MgIn2Te4 (magnesium indium telluride) (space group I-4, No. 82); rev-vdW-DF2; ΔHf -0.5 eV atom⁻¹
Ti2TaMo (space group F-43m); r2SCAN+rVV10; volume per atom 17 Å3/atom
Ba2PbSe4 (barium lead selenide) (space group P2_1/m, No. 11); r2SCAN; ρ 5.54 g/cm3; decomposition energy ΔEd (compound minus competing phases) 123 meV atom⁻¹; E_coh 3.88 eV atom⁻¹
CsCuO (cesium copper oxide) (space group I4/mmm, No. 139); PBE; ρ 4.60 g/cm3; decomposition energy ΔEd (compound minus competing phases) 13 meV atom⁻¹; E_coh 3.41 eV atom⁻¹
Cu2InAlS4 (copper indium aluminum sulfide) (space group I-4, No. 82); HSE06; total magnetic moment per atom 0.0 μB per atom
RbSiF5 (space group R32, No. 155); HSE06; calculated Eg (direct) 8.89 eV
C15 TaBe2; r2SCAN; shear elastic modulus 134 GPa; elastic modulus 319 GPa
CaSiP (space group Pnma); LAK; ΔHf -0.7 eV atom⁻¹
Cd3Hf2O7 (space group Cmc21); an optimally tuned hybrid (PBE-based); tuned short-range exact-exchange mixing parameter 23.7 %; Wannier spread Ω of the orbital used for tuning 1.67 Å²
Cs2NaMnO4 (space group P21/m); r2SCAN+U; calculated band gap 2.2 eV
NiCoSe4 (nickel cobalt selenide) (space group P2_1/c, No. 14); r2SCAN; ρ 6.80 g/cm3; total density of states (TDOS) at EF 0.35 per eV per atom
Na2NiIO6 (space group P2_1/c, No. 14); r2SCAN+U; maximum local moment m_max 1.59 μ_B; magnetic polarization J 0.11 T
LaFe2P2 (space group I4/mmm); PBE; ρ 6.52 g/cm3; decomposition energy ΔEd (compound minus competing phases) -78 meV atom⁻¹; E_coh 5.21 eV atom⁻¹; total density of states (TDOS) at EF 0.80 per eV per atom
KBiAs (space group C2/m); r2SCAN+rVV10; bulk modulus 21 GPa
ScAl2P3 (scandium aluminum phosphide) (space group Cmc2_1, No. 36); r2SCANh; total magnetic moment per atom 0.0 μB per atom
K2FeP2 (potassium iron phosphide) (space group Ibam, No. 72); r2SCAN; maximum local moment m_max 2.43 μ_B; magnetic polarization J 0.00 T; Fermi-level spin polarization magnitude 0.0 %; min(E_non-FM) − EFM -137 meV per magnetic atom
BiTeF (space group P3m1, No. 156); r2SCAN+rVV10; calculated band gap 1.3 eV
CuO (copper oxide) (space group P4_2/mmc, No. 131); r2SCAN+rVV10; ρ 6.20 g/cm3; E_coh 4.28 eV atom⁻¹; vs measured: CuO (C2/c): cohesive energy = 744.8 kJ/mol (298.15 K, atomisation enthalpy at 298 K); CuO (tenorite, C2/c): density = 6.5 g/cm³ (mineral specific gravity)
Ni3O4 (space group Cmmm); r2SCAN+U; ρ 5.75 g/cm3; decomposition energy ΔEd (compound minus competing phases) 11 meV atom⁻¹
Ba-Pt-Bi compound BaPt2Bi (space group P6_3/mmc, No. 194); r2SCAN; ΔHf -0.6 eV atom⁻¹
Pb5Hg2Br10 (lead mercury bromide) (space group Amm2, No. 38); HSE06; calculated Eg (direct) 2.66 eV
BaPdC2 (barium palladium carbide) (space group P4/nmm, No. 129); r2SCAN; ρ 4.91 g/cm3; decomposition energy ΔEd (compound minus competing phases) 105 meV atom⁻¹; E_coh 5.58 eV atom⁻¹
TlCuS2 (thallium copper sulfide) (space group Pna2_1, No. 33); PBE; ΔHf -0.2 eV atom⁻¹; vs measured: TlCuS2 (I-42d): formation enthalpy = -98.61 kJ/mol (298 K, EMF with liquid electrolyte)
RbAgI2 (space group Cmcm); HSE06; calculated Eg (direct) 3.12 eV